{"compound": "Mg₃ZnO₄", "space_group": "No. 166", "system": "+0.5% strain applied along the [112̄0] axis", "method": "PBE", "remark": "without LO-TO splitting", "highest phonon wavenumber at q = 0 (without LO–TO splitting) [cm^-1]": 628}
{"compound": "SiGe", "space_group": "No. 25", "system": "+3% biaxial strain in (001), no Poisson relaxation", "method": "r2SCAN", "remark": "without LO-TO splitting", "highest phonon wavenumber at q = 0 (without LO–TO splitting) [cm^-1]": 446, "lab value": "Si0.5Ge0.5 (diamond-type random alloy, Fd-3m): highest zone-centre phonon 490 cm⁻¹ (film, 300 K, Raman scattering)"}
{"compound": "ScTaO₄", "space_group": "No. 30", "system": "-0.8% strain applied along the [001] axis", "method": "PBEsol", "remark": "without LO-TO splitting", "highest phonon wavenumber at q = 0 (without LO–TO splitting) [cm^-1]": 843}
{"compound": "Fe₂Co₃Pt₃", "space_group": "No. 115", "method": "EAM (force field)", "remark": "without LO-TO splitting", "highest phonon wavenumber at q = 0 (without LO–TO splitting) [cm^-1]": 259}